Computed values

PBEsol run on Ag₂ZnGeSe₄ (C2) finished: volume = 24.2 Å³/atom
PBEsol run on MgZn₃Se₂Te₂ (Cmm2) finished: volume = 26.2 Å³/atom
PBEsol run on intermetallic PtCoNiCu₃ (Cm) finished: volume = 11.8 Å³/atom
HSE06 run on orthorhombic perovskite MgTiO₃ (Pnma) finished: volume = 9.8 Å³/atom; vs experiment: MgTiO3 (R-3): volume = 10.25 Å³/atom (diffraction)
PBEsol run on CdSiPAs (Cc) finished: volume = 22.2 Å³/atom
rigid-ion Morse (force field) run on calcium magnesium titanium oxide CaMg₃Ti₄O₁₂ (Pm) finished: volume = 10.4 Å³/atom
PET-MAD-S 1.6 (machine-learned potential) run on AlB₃PSb₃ (Pm) (remark: doubtful: it relaxed to a cell whose proportions differ from the given one's by over 8%) finished: volume = 18.8 Å³/atom
LDA run on VCrCl4I2 (C2/m) (remark: not the ground state) finished: volume = 24.8 Å³/atom
r2SCAN run on BaYAgTe3 (Cmcm) finished: volume = 32.8 Å³/atom; vs experiment: volume = 31.42 Å³/atom (diffraction)
PBEsol run on intermetallic RhCo₂Al₄ (R3̄m) finished: volume = 13.2 Å³/atom
MACE-MPA-0 (machine-learned potential) run on ordered Ga₀.₈Al₀.₂As (Cm) finished: volume = 23.6 Å³/atom
MACE-MPA-0 (machine-learned potential) run on In2VO5 (Cmcm) finished: volume = 13.6 Å³/atom; vs experiment: In2VO5 (Pnma): volume = 11.62 Å³/atom (diffraction)
HSE06 run on MgCN₂ (R3̄m) finished: volume = 10.9 Å³/atom
PBEsol run on TiIrO4 (I41md) finished: volume = 10.5 Å³/atom
HSE06 run on BaMgS2O8 (R-3) finished: volume = 12.8 Å³/atom
rMS-RPBEl run on CaMg₂CdTe₂Se₂ (I4/mmm) finished: volume = 26.3 Å³/atom